First-principles data

Within PBEsol, BaInGeH (P3m1) is found to have a volume per atom of 22.8 Å^3/atom.
Experiment gives unstrained As2Te3 (alpha, monoclinic, C2/m) a highest zone-centre phonon of 200 cm⁻¹ (powder, 300 K, Raman spectroscopy). alpha-arsenic telluride (uniaxial [001] strain of -3%) was studied in SevenNet-l3i5+D3(BJ) (machine-learned potential) (remark: without LO-TO splitting), where its highest-frequency Γ mode without LO–TO splitting equals 187 cm^-1.
Within PBEsol, tetragonal Ti3BC3 (#123) is found to have a ρ_calc of 4.657 g/cm3, an average nearest-neighbor distance ⟨d_NN⟩ of 1.829 Å, a lattice parameter along the a axis of 3.049 Å, a c of 7.302 Å and a mean distance between the Ti site and its first-shell neighbors of 2.145 Å.
tetragonal Cu2TaTiGe4 (#99) was studied in optB88-vdW (remark: doubtful: it includes the strain energy of another functional's geometry), where its enthalpy of formation equals -0.15 eV per atom.
Within PET-OMAD-S (machine-learned potential), orthorhombic ordered Sn0.75Si0.25O2 (#65) is found to have an average lattice thermal conductivity at 300 K of 22.61 W/m·K and a directionally averaged lattice thermal conductivity at 300 K without isotope scattering of 23.52 W/m·K.
Within HSE12s+SOC, tetragonal CuHfSc2 (#123) (uniaxial [001] strain of -1%) is found to have a computed band gap of 0.00 eV.
Within WC, Ag2Pd3Sn2 (R3m) is found to have a DOS within ~0.2 eV of E_F of 0.315 states/eV per atom.
Within PBEsol, cubic Co4NiNb (#216) (lattice parameters set to NbRhCo4 values) (remark: without LO-TO splitting) is found to have a highest-frequency Γ mode without LO–TO splitting of 386 cm^-1.
Rb3SbF6 (R3) was studied in PBEsol, where its c44 equals 8.22 GPa, its ν (Hill average) equals 0.335, its v_L (polycrystal) equals 2.844 km s⁻¹, its aggregate shear-wave velocity V_S equals 1.417 km s⁻¹ and its Debye temperature derived from elastic moduli equals 172.0 K.
orthorhombic AgMgCsS2 (#67) (+3% biaxial strain in (010), no Poisson relaxation) was studied in HSE06, where its average nearest-neighbor distance ⟨d_NN⟩ equals 2.659 Å, its distance from sulfur to the closest atom in its first coordination shell equals 2.388 Å and its maximum first-shell bond length around sulfur equals 2.486 Å.
orthorhombic Au2Cs3Br (#71) was studied in PBEsol, where its low-frequency dielectric constant equals 6.5.
Experiment gives Zn2Sr (Imma) a volume of 24.28 Å³/atom (diffraction). tetragonal Zn2Sr (#141) was studied in PET-MAD-S 1.6 (machine-learned potential), where its volume per atom equals 25.0 Å^3/atom.